DFT results

According to r²SCAN, ZnAlGe₅P₃ [Imm2] has a calculated electronic band gap of 0.0 eV.

According to Boltzmann equation in PET-MAD, on a structure that the potential relaxed and DFT didn't, TlCuCd₂Sb₂S₆ [I-42m] (temperature: 300) has a fractional contribution of the wave-like channel to κph at T = 300 K from the BTE using a machine-learning potential (MLP) of 39.20 %, a τ_4ph⁻¹/τ_tot⁻¹ for heat-carrying phonons at T = 300 K (machine-learned potential, Boltzmann equation) of 17.4 %, a MLIP-BTE mean free path Λ50 at 50% thermal conductivity accumulation at 300 K of 3.5 nm, a BTE-calculated a-axis lattice thermal conductivity κL at T = 300 K using a machine learning potential (MLP) of 0.45 W/(m·K), a phononic thermal conductivity κph parallel to the crystallographic b axis at 300 K from the BTE with a machine learning potential (MLP) of 0.45 W/(m·K) and a c-axis lattice thermal conductivity at 300 K from the Boltzmann transport equation with a machine-learned potential of 0.41 W/(m·K).

At the r²SCAN level, Sc₃Ti₄N₇ [R3] shows a magnetic moment of 0.0 μB per atom.

At the r²SCAN with independent particles and HSE06's gap, at long wavelengths level, BaGeO2 [Cmcm] (gap: HSE06, wavelength: 589, thickness: 500) shows a static refractive index in the independent-particle approximation of 2.42 and an independent-particle birefringence Δn in the long-wavelength limit of 1.276.

According to r²SCAN, the (010) surface of CdAlSiAs₃ [Cc] has a VBM depth below vacuum of 5.5 eV.

At the r²SCAN level, Tb₂ReC₂ [Pnma] shows a crystal density of 10.49 g/cc, an energy above the convex hull of competing phases of -55 meV/atom and a Fermi-level density of states of 0.38 per eV per atom.

According to r²SCAN, LiV₃B₈ [P6/mmm] has a shear elastic modulus of 159 GPa and an E of 377 GPa.

At the r²SCAN+U level, MgMn₂F₆ [R3] shows an E_form of -3.2 eV/atom.

At the r²SCAN level, Fe₆GeTe₄Se₄ [C222] shows an E_form of -0.3 eV/atom.

According to r²SCAN+D4, GeIr₃Te₂ [P-3m1] has a crystal density of 13.38 g/cc, an energy above the convex hull of competing phases of 474 meV/atom and a Fermi-level density of states of 0.53 per eV per atom.

According to AMSET without the carriers' screening of phonons (r²SCAN's bands fitted to HSE06's, with spin-orbit coupling), GeSbTe₃ [Pc] has an AMSET-calculated hole mobility μh at 600 K of 1 cm² V⁻¹ s⁻¹, an AMSET-calculated p-type power factor maximized over carrier concentration at 600 K of 1.7 μW/(cm K²), an AMSET thermopower at 600 K for 10¹⁹ cm⁻³ hole doping of 499 μV K⁻¹, a ZT_max (p-type, T = 600 K, κph assumed) of 0.10, a hole mobility μh at 600 K along the second-highest-mobility axis (AMSET) of 1 cm² V⁻¹ s⁻¹ and a Fröhlich scattering rate for holes in the pristine material at 600 K of 301.5 per ps.

At the r²SCAN+rVV10 level, Cu₆As₄S₉ [P2₁] shows a magnetic moment of 0.0 μB per atom.

At the r²SCAN level, TlCuCd₂Sb₂Se₂S₄ [I-42m] shows a crystal density of 5.38 g/cc, an energy above the convex hull of competing phases of 21 meV/atom and a cohesive energy (E_coh) of 3.00 eV/atom.

At the r²SCAN level, BaNb₃O₆ [P-62m] shows a shear elastic modulus of 55 GPa and an E of 144 GPa.

According to r²SCAN+rVV10, CdZnSb2 [P212121] has a calculated electronic band gap of 0.2 eV.

According to r²SCAN, Na4PtIn [P63/mmc] has a shear elastic modulus of 6 GPa and an E of 16 GPa.

At the r²SCAN level, CsAu₄ [P-6m2] shows a middle principal plasma frequency normalised by the highest of 1, a solar absorptivity of a planar surface of 42 %, a negative of the ratio of the real to the imaginary part of the permittivity at 1550 nm of 7.09, a R at 1550 nm of 76 % and an absolute reflectance anisotropy between polarizations at 1550 nm of 62 points.

At the G0W0 with the Bethe-Salpeter equation (from r²SCAN) level, KAuS [Pnma] (remark: estimated for the indirect exciton, with the direct one at 3.24 eV) shows a calculated optical energy gap from BSE on top of G0W0 of 3.10 eV.

At the r²SCAN+rVV10 level, Tl4Zr3Se8 [R-3m] shows a magnetic moment of 0.0 μB per atom.

According to r²SCAN, palladous chloride [P2₁/c] has a magnetic moment of 0.0 μB per atom.

According to r²SCAN, Mg₂Ti₈N₁₁ [P-1] has a magnetic moment of 0.0 μB per atom.

According to HSE06 with spin-orbit coupling where it matters, over all directions, BaMgCdAs₂ [P4/nmm] (carriers: both) has a me* of 0.33 m_0.

As measured, LiMoN2 (R3) has a formation enthalpy of -390 kJ/mol, or -1 eV/atom (high-temperature calorimetry). At the r²SCAN level, LiMoN₂ [R3m] shows an E_form of -0.6 eV/atom.

At the r²SCAN+U level, LiVO₂ [Cmc2₁] shows an average volume per atom of 9 Å^3/atom.

At the r²SCAN level, Mg3BeSi2O8 [R3] shows an average volume per atom of 11 Å^3/atom.

According to r²SCAN, LiSrBi [Pnma] has a bulk elastic modulus of 32 GPa.

According to r²SCAN, LaZn2PN4 [I-42m] has a calculated electronic band gap of 2.3 eV.

At the r²SCAN+rVV10 level, HgCdO₂ [C2/m] shows a magnetic moment of 0.0 μB per atom.

At the phonons alone in r²SCAN, at 300 K level, Os₂Al₃ [I4/mmm] shows a 300 K mean free path of conduction electrons of 12.6 nm.

At the r²SCAN level, Cs4Mg3Cl10 [Cmce] shows a magnetic moment of 0.0 μB per atom.

According to GGA-PBEsol, niobium(IV) selenide [P6₃/mmc] has an E_form of -0.9 eV/atom.

At the r²SCAN+rVV10 level, Cd₃Zn₅Br₁₆ [C2] shows a shear elastic modulus of 7 GPa and an E of 17 GPa.